Calculated properties

| Crystal | Space group | Case | Functional | Remark | Result | experiment |
|---|---|---|---|---|---|---|
| Co3 Mo3 Ta2 | Amm2, orthorhombic | at a pressure of 10 GPa | EAM (force field) | - | volume per atom 13.9 Å³ per atom | - |
| Ga1 In1 O6 Sc2 | P-3m1, trigonal | - | PBEsol | - | harmonic mean of the directional hole effective masses 0.679 mₑ | - |
| La1 Nb1 O6 Pb2 | Fm-3m, cubic | - | r²SCAN | doubtful: it includes the strain energy of another functional's geometry | heat of formation -2.28 eV atom⁻¹ | - |
| fluorite titanium dioxide | Fm-3m, cubic | - | LDA | - | volume per atom 8.9 Å³ per atom | TiO2 (P42/mnm): volume = 10.39 Å³/atom (300 K, diffraction) |
| Mo2 Nb1 Si8 W1 | I-4m2, tetragonal | - | AM05 | - | density of states N(E) averaged over approximately EF ± 0.4 eV 0.234 states/eV per atom | - |
| O6 Os1 Sr2 Zn1 | Fm-3m, cubic | at the lattice parameters of Sr2CdOsO6 | PBEsol | - | density of states N(E) averaged over approximately EF ± 0.2 eV 0.392 states/eV per atom; spin polarisation of the electronic states near the Fermi level 88.70 %; maximum site-projected spin moment 1.296 μ_B | - |
| Ba3 Ca1 N2 O1 | P4/mmm, tetragonal | - | MACE-MPA-0 (machine-learned potential) | - | volume per atom 24.9 Å³ per atom | - |
| Mg1 O4 Zn3 | Cc, monoclinic | - | PBEsol | - | calculated energy band gap 1.26 eV | Mg1 O4 Zn3 (alloy, P63mc): band gap = 3.83 eV (film, optical absorption) |
| Mg1 O2 Pb1 | P4mm, tetragonal | - | LDA | - | volume per atom 16.7 Å³ per atom | - |
| alumotantite (aluminum tantalate) | - | biaxially strained by -0.8% in the (010) plane | PBE | - | calculated energy band gap 3.31 eV | - |
| Mg2 O3 Zn1 | P-3m1, trigonal | biaxially strained by -1.6% in the (0001) plane | PBEsol | - | calculated energy band gap 3.15 eV | - |
| O4 Sn2 V1 | P42/mbc, tetragonal | - | r²SCAN | - | maximum site-projected spin moment 1.080 μ_B | - |
| germanium dioxide | I41/amd, tetragonal | - | PBE+D3(BJ) | - | volume per atom 10.7 Å³ per atom | GeO2 (P42/mnm): volume = 9.26 Å³/atom (diffraction) |
| Nb1 O8 V3 | Immm, orthorhombic | - | LAK | - | net magnetization 0.33 μB per atom | - |
| In1 O6 Sc2 Y1 | R3, rhombohedral | - | GW (G₀W₀@PBE) | - | calculated energy band gap 5.17 eV | - |
| thallium carbonate | C2/m, monoclinic | biaxially strained by +4.5% in the (010) plane | mBJ | - | effective mass of electrons 0.79 mₑ | - |
| Si5 Sn1 | P-3m1, trigonal | - | PBEsol | - | density 3.243 g/cc; average nearest-neighbor distance 2.391 Å; lattice parameter a 3.946 Å; length of lattice vector c 19.68 Å; mean bond length between the Sn site and its 4 nearest neighbours 2.528 Å | - |
| Ge3 N8 Si3 | Pm, monoclinic | biaxially strained by +1.5% in the (100) plane | HSE06@PBE | - | calculated energy band gap 4.31 eV | - |
| Al1 Ga1 In1 N3 | I4mm, tetragonal | - | PBE | - | heat of formation -0.17 eV atom⁻¹ | - |
| C5 Nb3 Si3 | Cm, monoclinic | - | PET-OMat-S (machine-learned potential) | - | volume per atom 10.9 Å³ per atom | - |
| MoSeTe | - | sheet | PBE | - | ionisation energy 5.02 eV | - |
| Ge2 Sc2 Te5 | P-3m1, trigonal | - | HSE03 | - | calculated minimum vertical band gap 0.960 eV | - |
| WReO6 | P4/mmm | at 12 GPa | PBE | - | volume per atom 13.3 Å³ per atom | - |
| RuNiAl2 | P4/mmm | +1.6% uniaxial strain along [001] | RPBE | without LO-TO splitting | maximum zone-center phonon frequency (no LO-TO splitting) 349 cm^-1 | - |